Formula & Space group & Case & Method & Remark & Result & expt. \\
\hline
zinc-blende InP & F-43m & -3% uniaxial strain along [001] & rev-vdW-DF2 & - & E_strain 3.754 meV atom⁻¹; axial stress under uniaxial loading (tensile positive) -1.461 GPa & - \\
L12 HfRh3 & - & - & DFT (LDA) & - & volume per atom 14.5 Å^3/atom & volume 14.96 Å³/atom (diffraction) \\
wurtzite boron nitride & - & +3% shear strain between [1-100] and [0001] & HSE03 & - & calculated energy band gap 6.22 eV & unstrained BN (adamantine): band gap 6.5 eV (300 K) \\
beta-gallium mononitride & - & - & PET-OMAD-S (machine-learned potential) & - & bulk modulus B 179 GPa & GaN (hexagonal, P63mc): bulk modulus 210 GPa (Voigt average of measured single-crystal stiffnesses) \\
TiTaRu2 & P4/mmm & - & DFT (LDA) & - & density of states within about 0.2 eV of the Fermi energy 0.756 states/eV per atom; mean carrier speed at the Fermi energy 3.556 10⁵ m/s & - \\
AlCu & P3m1 & - & DFT (r2SCAN) & - & volume per atom 13.5 Å^3/atom & AlCu (C2/m): volume 14.03 Å³/atom (diffraction) \\
TaRuRhAl & P4mm & - & DFT-PBEsol & - & bulk modulus B 235 GPa & - \\
Zr (zirconium) & Fm-3m & - & DFT (LDA) & - & volume per atom 21.7 Å^3/atom & Zr (Im-3m): volume 23.72 Å³/atom (diffraction) \\
shandite-type Ni3In2S2 & - & - & DFT-PBEsol & - & intrinsic resistivity at 300 K 32.3 μΩ cm & - \\
2H-elemental silicon & - & +0.5% uniaxial strain along [11-20] & DFT (r2SCAN) & - & average transverse strain -0.089 % & - \\
Mg2La & Fd-3m & - & DFT-PBEsol & - & electron-phonon interaction constant lambda 0.704; electron mean free path at 300 K 2.737 nm & - \\
NaNbS2 & P63/mmc & - & PET-OMAD-S (machine-learned potential) & - & volume per atom 17.5 Å^3/atom & volume 17.81 Å³/atom (diffraction) \\
zinc-blende ZnSe & - & at 1 GPa & DFT-PBEsol & - & Poisson's ratio (Voigt–Reuss–Hill average) 0.321; longitudinal wave speed c_L in a polycrystal 4.466 km s⁻¹; v_t (polycrystal) 2.294 km s⁻¹; Debye temperature Θ_D from the average sound velocity 273.1 K & ZnSe (F-43m) at ambient pressure: Poisson's ratio 0.28 (polycrystal, CVD), longitudinal speed of sound 4.58 km/s, transverse speed of sound 2.46 km/s, Debye temperature 278.5 K (from elastic constants, ultrasonic elastic constants at low temperature) \\
NaCl-type scandium monoantimonide & - & - & LAK & - & density of states within about 0.4 eV of the Fermi energy 0.151 states/eV per atom & - \\
KInSe2 & I4/mcm & - & DFT (LDA) & - & Debye temperature Θ_D from the average sound velocity 203.8 K & - \\
TaNiSi & F-43m & - & WC & - & density of states within about 0.2 eV of the Fermi energy 0.734 states/eV per atom; mean carrier speed at the Fermi energy 3.848 10⁵ m/s & - \\
AlB2-type titanium diboride & - & +2.4% uniaxial strain along [1-100] & PET-MAD-S 1.6 (machine-learned potential) & - & E_strain 7.482 meV atom⁻¹; axial stress under uniaxial loading (tensile positive) 11.58 GPa & - \\
TlLuS2 & R-3m & - & DFT-PBEsol & without LO-TO splitting & top zone-centre optical mode 277 cm^-1 & - \\
Cu & Fm-3m & -0.8% biaxial strain in the (001) plane & GFN1-xTB (tight binding) & - & volume per atom 13.9 Å^3/atom & unstrained Cu (Fm-3m): volume 11.81 Å³/atom (diffraction) \\
TiSiC2 & P3m1 & +2% uniaxial strain along [0001] & DFT-PBEsol & - & lattice parameter a 3.223 Å; c-axis lattice parameter 5.158 Å; volumetric mass density 3.578 g/cm^3; average nearest-neighbor distance ⟨d_NN⟩ 1.919 Å; minimum distance from Ti to its nearest neighbors 1.968 Å; distance from Ti to its farthest first-shell neighbor 2.116 Å & - \\
SnPb3Te4 & Pm-3m & - & DFT-PBEsol & - & bulk modulus B 46 GPa & - \\
KLaS2 (potassium lanthanum sulfide) & R-3m & - & DFT (LDA) & - & calculated minimum vertical band gap 2.600 eV & - \\
AuAg2Sn & P-6m2 & - & AM05 & doubtful & density of states within about 0.2 eV of the Fermi energy 0.301 states/eV per atom; mean carrier speed at the Fermi energy 10.16 10⁵ m/s & - \\
zircon-type hafnium(IV) silicate & - & at 6 GPa & GLLB-SC & - & calculated minimum vertical band gap 9.165 eV & - \\
LiGaS2 (lithium gallium disulfide) & I-42d & - & DFT (r2SCAN) & - & calculated minimum vertical band gap 3.701 eV & LiGaS2 (Pna21): band gap 4.15 eV \\
SiO2 (silicon(IV) oxide) & Cc & at 9 GPa & DFT (r2SCAN) & - & volume per atom 11.9 Å^3/atom & SiO2 (Cc) at ambient pressure: volume 14.65 Å³/atom (diffraction) \\
Al4PN3 & R3m & - & PET-OMat-S (machine-learned potential) & without LO-TO splitting & top zone-centre optical mode 729 cm^-1 & - \\
MgSc & Pm-3m & on the lattice of MgLa & DFT-PBE & - & calculated energy band gap 0.00 eV & - \\
AlNbC2 & P-6m2 & - & PET-OMAD-S (machine-learned potential) & - & single-crystal elastic constant C44 47.24 GPa; Poisson's ratio (Voigt–Reuss–Hill average) 0.302; longitudinal wave speed c_L in a polycrystal 7.930 km s⁻¹; v_t (polycrystal) 4.221 km s⁻¹; Debye temperature Θ_D from the average sound velocity 637.2 K & - \\
C49 zirconium disilicide & - & - & DFT-PBEsol & - & Debye temperature Θ_D from the average sound velocity 588.0 K & Debye temperature 678 K \\
marcasite ferrous disulfide & Pnnm & +3% uniaxial strain along [001] & PET-OMAD-S+D3(BJ) (machine-learned potential) & - & lattice thermal conductivity at 300 K, averaged over x, y and z 63.66 W m-1 K-1; directionally averaged lattice thermal conductivity at 300 K without isotope scattering 67.87 W m-1 K-1 & unstrained FeS2 (pyrite, Pa-3): thermal conductivity 38.9 W/(m K) (single crystal, 295 K) \\
NiCuAl2 & P4/mmm & - & PET-OMAD-S (machine-learned potential) & - & Hill shear modulus 48.28 GPa; VRH Young's modulus 129.6 GPa; single-crystal elastic constant C11 158.5 GPa; single-crystal elastic constant C12 127.7 GPa; single-crystal elastic constant C13 125.5 GPa; single-crystal elastic constant C33 156.9 GPa & - \\